First-principles data

wurtzite ZnSe, +2% biaxial strain in the (0001) plane
functional: PET-MAD-S 1.6 (machine-learned potential)
atomic volume: 23.4 A^3/atom
experimental value: unstrained ZnSe (P63mc): volume 22.39 Å³/atom (diffraction)

Pb2AsNbO6 in Pmm2
functional: PBE
atomic volume: 15.7 A^3/atom

LiInTe2 in P-4m2
functional: PBE
atomic volume: 33.7 A^3/atom

intermetallic WPt3 in I4/mmm, -1.5% biaxial strain in the (001) plane
functional: PET-OMat-S (machine-learned potential)
atomic volume: 15.3 A^3/atom

Fe4Co3Mn in P4/mmm
functional: AM05
atomic volume: 10.9 A^3/atom

ZnTe (zinc telluride) in F-43m
functional: bond-order (force field)
atomic volume: 27.4 A^3/atom
experimental value: volume 28.22 Å³/atom (diffraction)

SnGeSi2O8 in Pm, +0.75% biaxial strain in the (001) plane
functional: PBEsol
atomic volume: 9.3 A^3/atom

HfSiO4 in P-42_1m
functional: r2SCAN
atomic volume: 10.0 A^3/atom
experimental value: HfSiO4 (I41/amd): volume 10.73 Å³/atom (diffraction)

LuScSi2O7 in C2/m, C2 order with 67% unlike pairs
functional: PBEsol
atomic volume: 12.0 A^3/atom

BaSrO2 (barium strontium oxide) in P4/mmm, at 6 GPa
functional: AM05
atomic volume: 18.0 A^3/atom

BaCa2Ti3O9 (barium calcium titanium oxide) in Cmmm
functional: rigid-ion Morse (force field)
atomic volume: 11.9 A^3/atom

LuIn3 in Pm-3m
functional: r2SCAN
atomic volume: 23.7 A^3/atom
experimental value: volume 23.59 Å³/atom (diffraction)

AlBN2 in P3m1, +4.5% biaxial strain in the (0001) plane
functional: PW91
atomic volume: 9.0 A^3/atom

4H-SrMnO3
functional: PBEsol
remark: not the ground state
atomic volume: 11.5 A^3/atom
experimental value: volume 11.64 Å³/atom (diffraction)

intermetallic CoMg in P-6m2
functional: optB86b-vdW
atomic volume: 14.1 A^3/atom
experimental value: CoMg (Fd-3m): volume 15.57 Å³/atom (diffraction)

Cu2TeSe in P-6m2, -2% biaxial strain in the (0001) plane
functional: PBE
atomic volume: 18.9 A^3/atom

TaNbAsP in Cm
functional: PBE
atomic volume: 16.8 A^3/atom

trigonal Te
functional: PET-OMat-S (machine-learned potential)
atomic volume: 35.2 A^3/atom
experimental value: volume 34.00 Å³/atom (diffraction)

bcc Ta, +1% biaxial strain in the (001) plane
functional: PET-OMAD-S (machine-learned potential)
atomic volume: 17.7 A^3/atom
experimental value: unstrained Ta (Im-3m): volume 18.06 Å³/atom (diffraction)

inverse perovskite Ca3SnO
functional: PBE
atomic volume: 22.8 A^3/atom
experimental value: volume 22.59 Å³/atom (diffraction)

Pb2Si2CGe3 in Amm2
functional: PET-OMat-S (machine-learned potential)
atomic volume: 23.9 A^3/atom

intermetallic Ni3Au3InSn in Pmm2
functional: LDA
atomic volume: 16.1 A^3/atom

alpha′-Ag3In
functional: PBEsol
atomic volume: 17.7 A^3/atom
experimental value: volume 17.79 Å³/atom (diffraction)

intermetallic TiCoNi2Al2 in Amm2
functional: EAM (force field)
remark: doubtful: it relaxed to a cell whose proportions differ from the given one's by over 8%
atomic volume: 13.6 A^3/atom